Calculated properties

formula	space group	theory	remark	result	experiment
sodium praseodymium oxide (NaPrO2)	I4_1/amd	r²SCAN	4f moments left out	net magnetization 0.00 μB per atom	-
CuCdAlS3	C2221	DD-r²SCANH with spin-orbit coupling	-	calculated E_g 2.74 eV	-
Ag2KSbS4	I-42m	r²SCAN	-	mean atomic volume 25.4 Å3/atom	volume = 25.01 Å³/atom (diffraction)
Sc6CoSb2	P-62m	r²SCAN+rVV10	-	net magnetization 0.37 μB per atom	-